DFT results

At the MACE-MPA-0 (machine-learned potential) level, V3Fe3Ga2C2 (space group P-4m2) (remark: without LO-TO splitting) shows a highest optical phonon frequency at Γ of 641 cm^-1. At the DFT-PBEsol level, Ga2AlP2As (space group I-4m2) shows a hole eff. mass (directional harmonic avg.) of 0.211 m_e, a Hill-averaged shear modulus G_H of 47.18 GPa, a polycrystalline Young's modulus (Hill) of 118.4 GPa, an elastic stiffness c11 of 153.2 GPa and an elastic stiffness c12 of 30.40 GPa. At the DFT-PBEsol level, ordered Ge0.5SiSn0.5C (space group #44) (uniaxial strain ε = +1% along [010]) shows a distance from Ge to its farthest first-shell neighbor of 2.470 Å and an average strain perpendicular to the loading direction of -0.195 %. According to DFT-PBE, CoNiGe (space group #156) has a ρ_calc of 8.957 g/cm³, an average nearest-neighbor distance of 2.389 Å, a unit cell dimension a of 4.012 Å, a unit cell dimension c of 5.060 Å and a first-shell ⟨d⟩ at the Co site of 2.579 Å. At the PET-OMAD-S (machine-learned potential) level, ordered Ta0.5Nb1.5SiC3 (space group #156) shows an atomic volume of 12.8 Å^3/atom. At the DFT (LDA) level, zinc-blende Si0.5Ge0.5 shows a longitudinal sound speed in the polycrystalline material of 6.402 km s⁻¹, a shear sound speed (polycrystalline) of 3.830 km s⁻¹ and a Θ_D (elastic) of 457.8 K. According to EAM (force field), Co2AgCu (space group #10) (biaxially strained by +0.75% in the (001) plane) has an atomic volume of 13.2 Å^3/atom. According to DFT (LDA), FeRhNi2 (space group #225) (remark: doubtful: a missing or small moment may come from starting with too little spin, or none) has a density of states within about 0.2 eV of the Fermi energy of 1.609 states/eV per atom and a mean magnitude of the group velocity on the Fermi surface of 2.611 10⁵ m/s. According to DFT-PBEsol, ordered YSc0.5In0.5N2 (space group #12) (uniaxial strain ε = +1.2% along [001]) (remark: without LO-TO splitting) has a highest optical phonon frequency at Γ of 565 cm^-1. According to DFT-PBEsol, an ultrathin sheet of NbMoSe3S has an average nearest-neighbor distance of 2.468 Å, a thickness between the outermost atoms of 3.378 Å, a unit cell dimension a of 3.328 Å, a lattice constant b of 5.755 Å and an average distance from the Nb site to its 6 nearest neighbors of 2.529 Å. According to DFT-PBE, SrMnSi2 (space group I4/mmm) (at 8 GPa) has a net spin moment of 0.45 Bohr magnetons per atom. At the optB88-vdW level, AuCuSn2 (space group P3m1) (-1.2% biaxial strain in the (0001) plane) shows an atomic volume of 21.4 Å^3/atom. At the MACE-MPA-0 (machine-learned potential) level, Mg3Cu2O5 (space group R-3m) shows an elastic stiffness c11 of 177.1 GPa, an elastic stiffness c12 of 213.6 GPa, an elastic stiffness c13 of 98.69 GPa, an elastic stiffness c33 of 279.6 GPa and an elastic stiffness c44 of -239.6 GPa. According to DFT (LDA), O3-type NaCoO2 has an atomic volume of 8.9 Å^3/atom. At the DFT-PBEsol level, CsTlI2 (space group #164) shows an average electron effective mass of 0.36 m_e. According to PET-OMAD-S (machine-learned potential), Hf3ZrCN3 (space group #6) (uniaxial strain ε = +0.8% along [100]) has a strain energy per atom of 0.989 meV/atom and a σ (uniaxial, tension positive) of 3.407 GPa. According to GW (G0W0 from PBE), Al4Te2SeS (space group P3m1) has a computed E_g of 1.64 eV. According to PET-OMat-S (machine-learned potential), Al3PAs2 (space group #156) (remark: without LO-TO splitting) has a highest optical phonon frequency at Γ of 419 cm^-1. According to DFT-PBEsol, zinc-blende ZnSe (space group F-43m) (-1% biaxial strain in the (001) plane) (remark: without LO-TO splitting) has a highest optical phonon frequency at Γ of 213 cm^-1. In experiments on unstrained ZnSe (zincblende, F-43m), the highest zone-centre phonon is 207 cm⁻¹ (Raman scattering). At the DFT-PBEsol level, Pd4Al3Ge (space group R3) shows a density of states within about 0.2 eV of the Fermi energy of 0.208 states/eV per atom. According to DFT-PBEsol, an ultrathin sheet of GeSb2STe3 (uniaxial strain of +1.6% parallel to the shortest primitive vector, no Poisson relaxation) has a strain energy per atom of 1.367 meV/atom and a uniaxial stress (tension positive) of 1.528 N/m. According to DFT (r2SCAN), an ultrathin sheet of ordered Zr0.5Ti0.5Te0.75Se1.25 (remark: doubtful: it includes the strain energy of another functional's geometry) has an E_f of -1.21 eV per atom. According to DFT-PBE, an ultrathin sheet of SrO has a hole eff. mass (directional harmonic avg.) of 0.595 m_e. At the DFT-PBEsol level, ScTaO4 (space group #36) shows a computed smallest valence-to-conduction band gap at the same k-point of 3.373 eV.